First-principles data

crystal & space group & case & functional & remark & result & experiment \\
\hline
orthorhombic SnPtS4 & Imma & - & r²SCAN & - & electron effective mass 0.45 electron masses & - \\
tetragonal NaAlSiO4 & I-4 & in the unit cell of AgAlSiO4 & HSEsol & - & calculated smallest direct gap 6.668 eV & - \\
rhombohedral VSTe & R-3m & - & HSE06 & - & calculated band gap 0.0 eV & - \\
rhombohedral Ga & R-3m & -1.5% equibiaxial strain in (0001) & BEEF-vdW & - & volume 23 Å³ per atom & unstrained Ga (Cmcm): volume = 18.63 Å³/atom (220 K, diffraction) \\
rhombohedral KNa2YCl6 & R3 & - & PBEsol & - & shear modulus (Hill average) 7.14 GPa; Young's modulus (Hill average) 19.08 GPa; elastic constant C11 29.48 GPa; elastic constant C12 17.02 GPa; elastic constant C13 14.22 GPa & - \\
rhombohedral TlSbF6 & R-3 & - & LDA & - & lowest optical phonon at the zone centre (negative if imaginary) 61.17 cm⁻¹ & - \\
trigonal CdHfN2 & P3m1 & - & PBEsol & doubtful & mean electronic relative permittivity 9.175; long-wavelength refractive index (mean over directions) 3.029 & - \\
hexagonal InLiO2 & P6_3/mmc & in the unit cell of YLiO2 & PBEsol & - & calculated band gap 1.5 eV & unstrained InLiO2 (tetragonal, I41/amd): band gap = 4.0 eV (powder, UV-vis diffuse reflectance) \\
triclinic C14H16Cl2N2O6 & P-1 & -1.2% equibiaxial strain in (100) & HSE06+D3(BJ) & - & calculated band gap 2.5 eV & - \\
tetragonal Pd2Ge & P4/nmm & -2.4% equibiaxial strain in (001) & r²SCAN & - & lattice constant a 3.717 Å; lattice constant c 6.548 Å; density 10.48 g/cm³; mean distance to the nearest neighbour 2.458 Å; shortest distance from Pd to its first shell of neighbours 2.425 Å; longest distance from Pd to its first shell of neighbours 3.046 Å & unstrained Pd2Ge (Fe2P type, P-62m): density = 10.69 g/cm³ (X-ray density) \\
Ni6Pd2Sn3Sb & Pmm2 & - & r²SCAN+rVV10 & - & calculated band gap 0.0 eV & - \\
hexagonal Os6BSi2 & P-62m & in the unit cell of Fe6BSi2 & HSEsol & - & calculated band gap 0.0 eV & - \\
triclinic C11H15CuCl2N2O2 & P1 & under 1 GPa pressure & HSE06+D3(BJ) & doubtful & electron effective mass 4.69 electron masses & - \\
tetragonal Co3CuAl4 & P4/mmm & - & r²SCAN & - & lattice constant a 2.822 Å; lattice constant c 11.68 Å; density 6.216 g/cm³; mean distance to the nearest neighbour 2.458 Å; shortest distance from Cu to its first shell of neighbours 2.552 Å; longest distance from Cu to its first shell of neighbours 2.996 Å & - \\
rhombohedral ordered Sn0.25Ge0.75Te & R-3m & - & HSE06 & doubtful: it includes the strain energy of another functional's geometry & formation energy -0.1 eV per atom & - \\
orthorhombic Cs2Ag2ZrSe4 & C222 & - & r²SCAN & - & volume 32 Å³ per atom & - \\
monoclinic Na6Si2O7 & P2/c & -1% equibiaxial strain in (001) & r²SCAN & - & lattice constant a 8.237 Å; lattice constant b 5.175 Å; lattice constant c 10.29 Å; density 2.624 g/cm³; mean distance to the nearest neighbour 1.871 Å; shortest distance from Na to its first shell of neighbours 2.221 Å & - \\
SnGeSi6 & I-4 & +2.4% biaxial strain in the (100) plane & CAM-B3LYP & - & calculated band gap 3.2 eV & - \\
TiCu5 & F-43m & +0.5% uniaxial strain along [110] & PBEsol & - & density of states within about 0.2 eV of the Fermi level 0.705 states/eV per atom; energy relative to the unstrained cell 0.183 meV/atom; uniaxial stress, positive in tension 0.944 GPa & - \\
tetragonal CrPd2Ag & P4/mmm & - & rVV10 & - & density of states within about 0.2 eV of the Fermi level 0.796 states/eV per atom; mean Fermi velocity 3.317 10⁵ m/s; spin polarisation near the Fermi level 68.63 %; shear modulus (Hill average) 56.29 GPa; Young's modulus (Hill average) 147.8 GPa; elastic constant C11 184.8 GPa & - \\
tetragonal CaLiGa3 & I-4m2 & in the unit cell of CaZnGa3 & PET-MAD-S 1.6 (machine-learned potential) & - & shear modulus (Hill average) 37.18 GPa; Young's modulus (Hill average) 90.20 GPa; elastic constant C11 97.57 GPa; elastic constant C12 24.53 GPa; elastic constant C13 31.18 GPa; elastic constant C33 103.2 GPa & - \\
rhombohedral Sb4Te3 & R-3m & - & PET-OMat-S (machine-learned potential) & - & volume 34 Å³ per atom & - \\
Ba2NiCuAs2 & P-6m2 & - & PBEsol & - & formation energy -0.7 eV per atom & - \\
orthorhombic MnPt7 & Cmmm & +1.5% equibiaxial strain in (001) & WC & - & calculated band gap 0.0 eV & - \\
cubic CaTiF6 & Fm-3m & +2% equibiaxial strain in (001) & r²SCAN & - & calculated band gap 5.2 eV & - \\
Ba2TiNbO6 & P4/mmm & - & PBEsol & - & density of states within about 0.2 eV of the Fermi level 0.204 states/eV per atom & - \\
rhombohedral ScRh4In3 & R-3m & sheared by +6.75% between the [1-100] and [0001] axes & r²SCAN-L & doubtful: the average over energy may be far from the value at the Fermi level itself, and can even change the other way & density of states within about 0.2 eV of the Fermi level 0.486 states/eV per atom & - \\
hexagonal La2PdSb2 & P6_3/mmc & under 1.5 GPa pressure & WC & - & density of states within about 0.2 eV of the Fermi level 0.227 states/eV per atom & - \\
tetragonal RbCl2 & I4/mmm & - & HISS & - & calculated smallest direct gap 5.199 eV; hole mass (harmonic mean over directions) 1.932 m_e & - \\
tetragonal Ta6HgAu & P4/mmm & - & r²SCAN & - & density of states within about 0.4 eV of the Fermi level 0.765 states/eV per atom & - \\
orthorhombic PbCd2STe2 & Imm2 & +0.5% equibiaxial strain in (001) & HSE06 & - & volume 35 Å³ per atom & - \\
tetragonal Sr2ZrO2S2 & I4/mmm & - & HSE06 & - & onset of strong absorption (10 per μm) 4.094 eV; reflectance at 589 nm 14.61 %; refractive index at 589 nm 2.237; extinction coefficient at 589 nm 0.000; refractive index at 193 nm 2.584; extinction coefficient at 193 nm 0.789 & - \\